Simulation summary

At the DFT-r2SCAN level, vacancy-ordered double perovskite K2PdCl6 shows a mean Bader effective charge Q_B of K of 0.89 e, a mean Bader effective charge Q_B of Pd of 1.04 e and a mean Bader effective charge Q_B of Cl of -0.47 e. At the r²SCAN+U level, EuCl2 [Pnma] shows a T_C of 5.0 K, a mean-field estimate of the ordering temperature of 6.3 K, a Weiss temperature of 6.3 K, a width of the magnon spectrum of 0.66 meV, a spin wave stiffness parameter D_sw of 1.8 meV Å² and an A_exch of 0.07 pJ/m. Experimentally, it has a Curie temperature of 1.64 K and a Curie-Weiss temperature of 0 K (orthorhombic). According to DFT-r2SCAN, NaSr3SbO6 [R-3c, no. 167] has a conduction-band effective mass of 0.42 m₀. According to DFT-r2SCAN, La3PtGa5O14 [P321, no. 150] has an effective mass of holes in the a–b plane of 25 m₀ and a hole mass parallel to the c-axis of 1.1 m₀. At the DFT-r2SCAN level, MgZrZnAl [Pmmm, no. 47] shows an electric field gradient V_zz at Mg of 1.50 ×10²¹ V/m², an EFG asymmetry (Mg) of 0.20, a Mg quadrupolar coupling magnitude of 7.20 MHz, a frequency of the uppermost Mg NQR line of 2.14 MHz, an electric field gradient V_zz at Zr of -2.54 ×10²¹ V/m² and an EFG asymmetry (Zr) of 0.60. According to r²SCAN+U+rVV10, C8H13BaCoNO10 [P-1, no. 2] has a mean Ba Bader volume of 24.3 Å3, a mean Co Bader volume of 10.0 Å3, a mean C Bader volume of 6.5 Å3, a mean O Bader volume of 15.9 Å3, a mean N Bader volume of 8.9 Å3 and a mean H Bader volume of 4.6 Å3. According to r²SCAN+rVV10, C26H20O4 [P-1, no. 2] has a C11 of 15.7 GPa, a C12 of 7.9 GPa, a C13 of 11.2 GPa, a C22 of 19.4 GPa, a C23 of 6.5 GPa and a C33 of 27.2 GPa. According to DFT-r2SCAN, NbRuRhPt [Pmmm] has a mean Bader effective charge Q_B of Nb of 1.52 e, a mean Bader effective charge Q_B of Ru of -0.23 e, a mean Bader effective charge Q_B of Rh of -0.41 e and a mean Bader effective charge Q_B of Pt of -0.89 e. At the r²SCAN+rVV10 level, Y3AlC3 [Pmma] shows a resistivity × MFP, worst axis of 45.8 ×10⁻¹⁶ Ω m². At the DFT-HSE06 level, Rb2MgCl4 [I4/mmm, no. 139] shows a calculated energy band gap of 6.36 eV. At the r²SCAN+U level, ilmenite CoMnO3 shows a C15 of -2.2 GPa. At the DFT-r2SCAN level, MgP4 [P2_1/c, no. 14] shows a band-gap shift per unit pressure of -44.6 meV/GPa, a calculated derivative of the band gap with respect to ln V of 2.80 eV, a calculated direct band gap deformation potential ∂E_g,dir/∂ln V of 3.12 eV and a B of 62.9 GPa. According to DFT-r2SCAN, UFe2P2 [I4/mmm, no. 139] has a ħω_p of 3.52 eV, an rms Fermi velocity ⟨v_F²⟩^(1/2) of 3.05 ×10⁵ m/s, a λ × ρ_0 of 13.5 ×10⁻¹⁶ Ω m², a lowest free-carrier plasma energy of 3.28 eV, a highest plasma frequency ω_p in any direction of 3.94 eV and a resistivity–mean free path product along the best axis of 11.2 ×10⁻¹⁶ Ω m². According to r²SCAN+rVV10, Ag3IBr2 [Imm2, no. 44] has a cell volume per atom of 31.1 A^3/atom. At the DFT-r2SCAN level, MgRu5Si4 [P4/mmm, no. 123] shows a resistivity × MFP, worst axis of 32.2 ×10⁻¹⁶ Ω m². According to r²SCAN shifted to the HSE06 gap, Nd2ThS5 [Pnma, no. 62] has a RI at 589 nm (along a) of 2.85, a refractive index along the b axis at 589 nm of 2.87 and a refractive index along the c axis at 589 nm of 2.82. According to r²SCAN with spin–orbit coupling, K3AcNb2O8 [P-3m1] has an E_g (r2SCAN+SOC) of 4.74 eV. At the r²SCAN+rVV10 level, CoPdSb6 [C2/m, no. 12] shows a mean Co Bader volume of 13.8 Å3, a mean Pd Bader volume of 19.9 Å3 and a mean Sb Bader volume of 27.1 Å3. At the DFT-r2SCAN level, SrYGa [Cmcm, no. 63] shows a C11 of 71.8 GPa, a C12 of 16.1 GPa, a C13 of 21.3 GPa, a C22 of 34.2 GPa, a C23 of 10.2 GPa and a C33 of 77.1 GPa. At the r²SCAN+rVV10 level, CH8BN [Pnma] shows a carbon 2p occupation number per atom of 3.2, a carbon 2p band centre (filled states only, valence band top at zero) of -3.88 eV, a hydrogen 1s occupation number per atom of 0.8, a hydrogen 1s band centre (filled states only, valence band top at zero) of -3.40 eV, a boron 2p occupation number per atom of 2.5 and a boron 2p band centre (filled states only, valence band top at zero) of -0.93 eV. According to r²SCAN+rVV10, Ag3SnSe4 [I-42m, no. 121] has a calculated band gap including spin-orbit coupling of 0.00 eV. According to DFT-r2SCAN, Ba2Ag [C2/m, no. 12] has a compression modulus of 13 GPa. According to r²SCAN+U, NaCeSn2Br8 [P2/m, no. 10] has a mean Bader effective charge Q_B of Na of 0.88 e, a mean Bader effective charge Q_B of Ce of 2.00 e, a mean Bader effective charge Q_B of Sn of 1.23 e and a mean Bader effective charge Q_B of Br of -0.67 e. According to DFT-r2SCAN, Rb3K3HgF8 [R-3m, no. 166] has a conduction-band effective mass parallel to the ab plane of 0.94 m₀ and an electron effective mass along the c axis of 0.92 m₀.